Computed values

| Formula | Space group | System | Theory | Calculated minimum direct band gap [eV] | lab value |
|---|---|---|---|---|---|
| Sc₂S₂Te | Immm, orthorhombic | ε_biax = +1.5% in the (100) plane | HSE | 2.180 | - |
| BiGaO₃ (bismuth gallium oxide) | Cm, monoclinic | ε_biax = -1% in the (001) plane | revM06 | 5.945 | - |
| strontium dioxide (SrO₂) | Cmcm, orthorhombic | under uniaxial strain of -3% in the [100] direction | B3LYP | 5.076 | - |
| elemental silicon (Si) | C2/m, monoclinic | +2% strain along the [100] axis, no transverse cell relaxation | HLE17 | 1.463 | unstrained Si (crystalline silicon, Fd-3m): smallest direct gap 3.35 eV (E0' transition) |
| B₂NP | I-42d, tetragonal | +2% strain along the [100] axis, no transverse cell relaxation | GFN1-xTB (tight binding) | 2.787 | - |
| Ga₃P₂As | P3m1, trigonal | ε_biax = -0.75% in the (0001) plane | GW (G₀W₀@PBE) | 1.872 | - |
| CaMgSe2 | R-3m | - | PBE0 | 4.247 | - |
| InAl5PAs5 | Pmm2 | - | HSE | 2.076 | - |
| rhombohedral BaTiO3 | R3m | +3% biaxial strain in the (10-10) plane, other dimensions held | HSE | 4.633 | unstrained BaTiO3 (tetragonal, P4mm): smallest direct gap 3.05 eV (single crystal, 298 K, from k^2 extrapolation, optical absorption edge) |
| Al2TeSe4 | I4/m | +2% biaxial strain in the (001) plane | DFT-LDA | 1.798 | - |
| LiVPtZn intermetallic | F-43m, cubic | - | revM11 | 4.905 | - |
| MgHg3SSe2Te | Cm | -2.4% biaxial strain in the (100) plane | PBEsol0 | 1.347 | - |
| ordered Cs₁.₅Rb₀.₅CuP | Pm, monoclinic | - | PBEsol+D3(BJ) | 0.883 | - |
| SrSnHgO₂Cl₂ | Cm, monoclinic | - | HSE | 3.546 | - |
| Rb2PtH4 | I4/mmm | - | DD-PBE0 | 5.234 | - |
| anatase-type TaNO | - | ε_biax = -3% in the (001) plane | optB88-vdW | 2.070 | unstrained TaNO (C2/m): smallest direct gap 2.59 eV (powder, optical) |